DFT results

We ran PBE on Hf2ZrTi2N5 (space group Cm) (-2.4% biaxial strain in the (010) plane) and found that its d_max from N to its first coordination shell is 2.253 Å and its perpendicular strain ε⊥ along the (010) normal is 1.110 %.
We ran PBEsol on In2Al5 (space group C2/m, No. 12) (-1% biaxial strain in the (100) plane) and found that its theoretical band gap Eg is 0.00 eV.
When ordered Cd0.5Hg0.5Cl2 (space group C2/m, No. 12) is calculated with PBE+D3(BJ), the mh* (harmonic average over directions) is 1.280 m_0, the modulus of rigidity (Hill average) is 7.60 GPa, the E_VRH is 20.33 GPa and the Poisson's ratio from the Hill-averaged bulk and shear moduli is 0.338.
When Ca3Zn2O5 (space group R-3m, No. 166) is calculated with PBE, the ΔHf is -2.24 eV/atom.
We ran PBEsol on ScInN2 (space group R-3m) and found that its wavenumber of the lowest-lying optical phonon at the Brillouin zone centre (negative if imaginary) is 133.2 cm^-1 and its average ε∞ is 9.094.
When CuMo3 (space group R-3m) is calculated with PBE, the D(E) averaged from about 0.2 eV below to about 0.2 eV above EF is 1.029 states/eV per atom, the unscreened plasma energy averaged over polarisation directions is 6.224 eV, the bare in-plane plasma frequency ωp,ab is 7.094 eV, the Drude plasma energy ħω_p along the c axis is 3.946 eV, the product of resistivity and electron mean free path, averaged over directions is 6.638 10⁻¹⁶ Ω m² and the resistivity–mean free path product in the basal plane is 5.134 10⁻¹⁶ Ω m².
We ran PBEsol on PbTi2SnO6 (space group P4/mmm, No. 123) (remark: doubtful) and found that its conduction-band effective mass is 0.65 m_0.
We ran revPBE on CdHgSSe (space group R3m, No. 160) (-1% biaxial strain in the (0001) plane) and found that its energy relative to the unstrained structure is 1.554 meV atom⁻¹ and its ⟨σ∥⟩ (tension positive) is -0.890 GPa.
When rutile-type ZrO2 is calculated with rigid-ion Morse (force field), the wavenumber of the lowest-lying optical phonon at the Brillouin zone centre (negative if imaginary) is 145.8 cm^-1.
We ran rVV10 on Ca3H2I4 (space group I4/mmm) and found that its atomic volume is 37.9 Å^3/atom.
When ZrTaN2 (space group P-3m1, No. 164) (on the lattice of ZrMoN2) is calculated with LAK, the D(E) averaged from about 0.2 eV below to about 0.2 eV above EF is 0.364 states/eV per atom and the mean carrier speed at the Fermi energy is 5.494 10⁵ m/s.
We ran PBEsol on NaMnO2 (space group P-1, No. 2) (-2% biaxial strain in the (001) plane) and found that its largest on-site spin moment is 3.438 μB, its energy relative to the unstrained structure is 7.233 meV atom⁻¹ and its ⟨σ∥⟩ (tension positive) is -5.251 GPa. Measurements on unstrained NaMnO2 (P-1) find an ordered moment of 2.92 μB (for Mn, neutron powder diffraction).
We ran PBE on quartz-type GeO2 (+1.5% biaxial strain in the (11-20) plane) and found that its theoretical direct gap Eg,dir is 3.231 eV. In experiments on unstrained GeO2 (hexagonal, quartz type, P3121), the band gap is 6.6 eV.
We ran rVV10 on SnO2 (space group P6_222, No. 180) and found that its theoretical direct gap Eg,dir is 1.914 eV. In experiments on SnO2 (rutile, P42/mnm), the band gap is 3.7 eV.
When Na2PtI6 (space group Fm-3m, No. 225) is calculated with PET-OMat-S (machine-learned potential) (remark: without LO-TO splitting), the highest phonon wavenumber at q = 0 (without LO–TO splitting) is 178 cm^-1.
We ran optB88-vdW on Mg3CdGe4O8 (space group Pm, No. 6) (remark: doubtful: it includes the strain energy of another functional's geometry) and found that its ΔHf is -1.87 eV/atom.
We ran PBE on CaCd2P2 (space group P-3m1, No. 164) (at 6 GPa) and found that its mh* (harmonic average over directions) is 0.195 m_0.
We ran r2SCAN+D3(BJ) on ordered GaTe0.5Se0.5 (space group R3m, No. 160) (-3.6% biaxial strain in the (0001) plane, other dimensions held) and found that its average nearest-neighbor distance is 2.467 Å, its d_min(Se–first shell) is 2.465 Å and its d_max from Se to its first coordination shell is 2.465 Å.
When ordered Si0.5Ge2.5N4 (space group Pm, No. 6) (-0.8% biaxial strain in the (001) plane) is calculated with HSE06@PBE, the theoretical direct gap Eg,dir is 4.121 eV.
We ran GFN1-xTB (tight binding) on ordered Sn0.25Si0.25Ge0.5 (space group Pm, No. 6) (-1.5% biaxial strain in the (100) plane) and found that its energy relative to the unstrained structure is 4.218 meV atom⁻¹ and its ⟨σ∥⟩ (tension positive) is -1.669 GPa.
We ran PBE on ordered CdSe0.2Te0.8 (space group C2/m, No. 12) and found that its ΔHf is -0.31 eV/atom.
We ran PBEsol on ordered LiCl0.75Br0.25 (space group C2/m, No. 12) (remark: doubtful) and found that its mh* (harmonic average over directions) is 1.020 m_0.
When Ga3AlN4 (space group C2/m) is calculated with r²SCAN (remark: doubtful), the mh* (harmonic average over directions) is 0.791 m_0.
When an ultrathin sheet of CuAlTe2 (+3% uniaxial strain in its plane, at right angles to a shortest lattice vector) is calculated with HSEsol, the valence band maximum below the vacuum level is 5.11 eV.